Calculated properties

Within DFT (PBEsol), hexagonal NbTaRuC (P-6m2, no. 187) is found to have a density of states within about 0.2 eV of the Fermi level of 0.591 states/eV per atom, a shear modulus (Hill average) of 98.59 GPa, a Young's modulus (Hill average) of 263.5 GPa, an elastic constant C11 of 423.8 GPa, an elastic constant C12 of 194.2 GPa and an elastic constant C13 of 172.0 GPa.
cubic trilithium bismuthide was studied in MACE-MPA-0 (machine-learned potential), where its volume equals 19.0 Å³ per atom.
Within DFT (PBEsol), cubic Li2AgGe (F-43m, no. 216) is found to have a density of 5.467 g/cm³, a mean distance to the nearest neighbour of 2.677 Å, a lattice constant a of 6.181 Å and a mean distance from the Ag site to its 8 nearest neighbours of 2.677 Å.
tetragonal ordered In0.25Ga0.75P (P-4m2, no. 115) was studied in PBEsol+D3 (remark: doubtful: it includes the strain energy of another functional's geometry), where its energy of formation equals -0.33 eV per atom.
cubic Li2PdGa (F-43m, no. 216) was studied in optB88-vdW, where its density of states within about 0.2 eV of the Fermi level equals 0.368 states/eV per atom and its mean Fermi velocity equals 8.455 10⁵ m/s.
Within r2SCAN meta-GGA, cubic TaW7 (Im-3m, no. 229) (remark: doubtful) is found to have an electron-phonon coupling constant λ of 0.200.
As measured, GeTe (Fm-3m) at ambient pressure has a volume of 27.16 Å³/atom (diffraction). rhombohedral germanium(II) telluride (pressurized to 2 GPa) was studied in DFT (PBEsol), where its volume equals 25.2 Å³ per atom.
In experiments on Zr2Si (I4/mcm), the volume is 19.29 Å³/atom (diffraction). Within DFT (PBE), tetragonal dizirconium silicide (I4/mcm, no. 140) is found to have a volume of 19.4 Å³ per atom.
In the lab, Li (Im-3m) shows a volume of 21.63 Å³/atom (293 K, diffraction). body-centered cubic elemental lithium was studied in DFT (PBE), where its volume equals 20.4 Å³ per atom.
Within PET-MAD-S 1.6 (machine-learned potential), cubic TiTaNb2 (Fm-3m, no. 225) is found to have an energy of formation of 0.02 eV per atom.
In experiments on Ag (Fm-3m), the Debye temperature is 216 K (from elastic constants, from measured elastic constants). metallic silver was studied in BLYP, where its elastic Debye temperature equals 170.9 K.
Hf2CO (R-3m) was studied in r2SCAN meta-GGA, where its calculated band gap equals 0.00 eV.
Within r2SCAN meta-GGA, B2 cobalt monoaluminide (uniaxial ε_[110] = +2.25%, ε⊥ = 0) is found to have a lowest optical phonon at the zone centre (negative if imaginary) of 318.5 cm⁻¹.
In experiments on TaGa3 (I4/mmm), the volume is 16.05 Å³/atom (diffraction). Within DFT (PBE), D022 TaGa3 is found to have a volume of 16.2 Å³ per atom.
Within MACE-MPA-0 (machine-learned potential), tetragonal W3Ta (P42/mmc, no. 131) is found to have a lowest optical phonon at the zone centre (negative if imaginary) of 65.32 cm⁻¹.
When TiB2 (P6/mmm) is measured, the C33 is 439.3 GPa (single crystal), the C44 is 262.6 GPa (single crystal, 300 K), the Poisson's ratio is 0.11 (298 K), the longitudinal speed of sound is 11.3 km/s (ceramic, average over several tests, plate impact tests), the transverse speed of sound is 7.31 km/s (typical polycrystalline ceramic, density 4.48 g/cm3) and the Debye temperature is 1024 K. hexagonal titanium diboride was studied in DFT (PBE), where its elastic constant C33 equals 451.4 GPa, its elastic constant C44 equals 257.9 GPa, its Poisson's ratio (Hill average) equals 0.123, its longitudinal speed of sound in a polycrystal equals 11.52 km/s, its transverse speed of sound in a polycrystal equals 7.553 km/s and its elastic Debye temperature equals 1204 K.